Calculated properties

formula	space group	case	measured	theory	remark	result
lutetium scandium oxide	P63cm	-	-	r2SCAN	-	formation energy per atom -3.8 eV per atom
tungstic oxide	Pbcn	-	WO3 (P21/c): volume = 13.24 Å³/atom (diffraction)	HSE06	-	volume per atom 14 Å3/atom
SrPtSb2	Cmcm	-	-	phonons alone in r2SCAN, at 300 K	-	electron mean free path λ at room temperature (r2SCAN) 6.6 nm
Zr7N6H2	R-3m	-	-	LDA	-	spin-fluctuation repulsion μ_s 0.05
ordered Ta0.5Nb0.5N	Pm	-	-	r2SCAN	-	volume per atom 11 Å3/atom
CaAl3	R-3m	(11-26) surface	-	r2SCAN	-	vacuum work function 3.6 eV
KVMoO6	Cm	-	-	r2SCAN+rVV10	-	volumetric mass density 3.64 g cm⁻³; decomposition energy ΔE_d (compound minus competing phases) 71 meV per atom; cohesive energy per atom 5.53 eV per atom
TbSb	Fm-3m	-	-	r2SCAN+rVV10	4f moments left out	net magnetization 0.0 μ_B/atom
KNbN2(101) surface	I-42d	-	-	r2SCAN	-	ionization potential 3.1 eV
ordered AuCd0.75Zn0.25	Cmmm	-	-	r2SCAN	-	volume per atom 18 Å3/atom
copper(II) tantalate	P21/c	temperature: 300	-	Boltzmann equation in PET-OMat, on a structure that the potential relaxed and DFT didn't	-	coherence (tunnelling) conductivity normalised to total κ_L at room temperature (BTE, MLIP force constants) 16.04 %; four-phonon scattering fraction for heat-carrying phonons at room temperature (BTE, MLIP) 10.6 %; phonon mean free path at 50% cumulative lattice thermal conductivity at room temperature (BTE, machine-learning potential) 12.5 nm; lattice thermal conductivity κ_a at room temperature (Boltzmann transport, ML potential) 3.48 W/(m K); lattice contribution to the thermal conductivity along b at room temperature (Boltzmann transport, ML interatomic potential) 3.70 W/(m K); κ_L,c(300 K) from MLIP + phonon BTE 3.12 W/(m K)
Ag4Mn3PdO6	C2/m	-	-	r2SCAN	-	net magnetization 0.0 μ_B/atom
ScWN3	R-3	-	-	r2SCAN	-	shear modulus G 97 GPa; Young's modulus E 254 GPa
Mg3HgTe4	I-42m	(001) surface	-	r2SCAN+rVV10	-	surface energy 0.6 J m-2
NaSrAlTiO5	C2	-	-	r2SCAN	-	compression modulus 111 GPa
Gd3RuN4	Pmmm	-	-	r2SCAN	-	largest site-resolved magnetic moment 6.91 μB; saturation magnetic polarisation J_s 2.11 T; abs(P(E_F)) 46 %; ferromagnetic stabilization energy relative to the lowest competing magnetic order 9 meV per magnetic atom
YSiF(101) surface	P4/nmm	-	-	r2SCAN	-	vacuum work function 3.1 eV
CsNbB2O6	Pmn21	-	-	r2SCAN	-	volumetric mass density 3.86 g cm⁻³; decomposition energy ΔE_d (compound minus competing phases) -12 meV per atom; cohesive energy per atom 6.37 eV per atom
Pd3H2(0001) surface	R-3c	-	-	r2SCAN	-	surface energy 0.7 J m-2
BaAg3AlSi	P-6m2	-	-	PBEsol	-	shear modulus G 14 GPa; Young's modulus E 38 GPa
NaLa2BiSe2(0001) surface	P-3m1	-	-	r2SCAN+rVV10	may be polar	surface energy 0.9 J m-2
Pb2MgMoO6	Fm-3m	-	-	r2SCAN+U	-	formation energy per atom -1.9 eV per atom
Ca7Ge4Cl28	P-1	-	-	r2SCAN+rVV10	-	shear modulus G 6 GPa; Young's modulus E 15 GPa
Ag3Au3Sn10P12	R3m	-	-	r2SCAN+rVV10	-	compression modulus 67 GPa